DFT results

1. monoclinic barium pentatitanate (BaTi5O11) (P21/c, no. 14): DFT-r2SCAN r2SCAN electronic dielectric constant 5.38
2. orthorhombic ClO2SbSr (Cmcm, no. 63): DFT-r2SCAN r2SCAN electronic dielectric constant 3.88
3. orthorhombic Ga2InN3 (Cmc21, no. 36): DFT-r2SCAN r2SCAN electronic dielectric constant 6.14; vs measured: Ga2InN3 (alloy, P63mc): electronic permittivity = 5.48 (film, NIR-UV spectroscopic ellipsometry)
4. ThOS (P4/nmm): DFT-r2SCAN r2SCAN electronic dielectric constant 6.69
5. tetragonal AlCuHg2Se4 (I-4, no. 82): DFT-r2SCAN r2SCAN electronic dielectric constant 11.64
6. triclinic Cu7P16Tl (P1, no. 1): DFT-r2SCAN r2SCAN electronic dielectric constant 16.24
7. monoclinic potassium trifluoromethoxide (KCOF3) (P21/c, no. 14): DFT-r2SCAN r2SCAN electronic dielectric constant 1.98
8. KBiW2O8 (C2/c): DFT-r2SCAN r2SCAN electronic dielectric constant 4.81
9. monoclinic titanium trisulfide (TiS3) (P21/m, no. 11): DFT-r2SCAN r2SCAN electronic dielectric constant 9.71
10. monoclinic FH3KO4P (P21/c, no. 14): DFT-r2SCAN r2SCAN electronic dielectric constant 2.12
11. tetragonal ordered Mg0.25Hg0.5Cd0.25S (I-42m, no. 121): DFT-r2SCAN r2SCAN electronic dielectric constant 6.24
12. monoclinic N6Sc5Y (C2/m, no. 12): DFT-r2SCAN r2SCAN electronic dielectric constant 10.17